DFT results

DFT-PBEsol run on Al1 I4 Li1 Na2 (space group #139) (remark: without LO-TO splitting) finished: top optical phonon = 208 cm⁻¹
LAK run on B2NP (space group R3m), +1.5% biaxial strain in the (0001) plane finished: computed smallest direct gap = 1.740 eV
DFT (r2SCAN) run on Br4 Cs3 Fr1 (space group #65), -2.25% biaxial strain in (010), no Poisson relaxation finished: lowest optical phonon at the zone centre (negative if imaginary) = 20.41 cm⁻¹, mean electronic relative permittivity = 2.530, long-wavelength refractive index (mean over directions) = 1.591
DFT (r2SCAN) run on In2Te (space group Cmcm) finished: energy of formation = -0.26 eV per atom [experimental value: In2Te (phase not stated): formation enthalpy = -19 kcal/mol (298 K)]
r²SCAN50 run on Mg1 O3 Zn2 (space group #164) finished: computed band gap = 7.28 eV [experimental value: Mg1 O3 Zn2 (alloy, P63mc): band gap = 3.99 eV (film, optical transmission)]
DFT-PBEsol run on Cu1 Ga6 La1 (space group #123) finished: density of states within about 0.2 eV of the Fermi level = 0.222 states/eV per atom, shear modulus (Hill average) = 46.12 GPa, Young's modulus (Hill average) = 117.0 GPa, elastic constant C11 = 128.8 GPa, elastic constant C12 = 59.08 GPa, elastic constant C13 = 54.59 GPa
revTPSS run on Ba1 Ge2 Ni1 Ru1 (space group #119) finished: energy of formation = -0.48 eV per atom
DFT-PBEsol run on InGaSSe2 (space group Cc), -1.5% biaxial strain in the (010) plane (remark: doubtful) finished: static permittivity = 12.5
HSE12s run on Pt2Mo-type VNi2 (space group Immm), -1.6% biaxial strain in the (010) plane finished: computed band gap = 0.00 eV
HISS+SOC run on Al3 As3 In3 N2 Sb1 (space group #8) finished: computed band gap = 0.00 eV
DFT-PBEsol run on Pt1 Ta1 (space group #38) (remark: without LO-TO splitting) finished: top optical phonon = 175 cm⁻¹
DFT-PBEsol run on As1 K1 Na1 Rb1 (space group #216) finished: computed smallest direct gap = 0.575 eV
DFT (LDA) run on ScHfGa6 (space group P4/mmm) finished: energy of formation = -0.51 eV per atom
PET-OMAD-S (machine-learned potential) run on Al1 C1 Hf2 In1 (space group #123) (remark: without LO-TO splitting) finished: top optical phonon = 740 cm⁻¹
vdW-DF3-opt2 run on H4SnN2F2 (space group C2/m) (remark: doubtful: it includes the strain energy of another functional's geometry) finished: energy of formation = -1.04 eV per atom
mBEEF run on Ti6PtAg (space group Pm-3) finished: volume = 16.1 Å³ per atom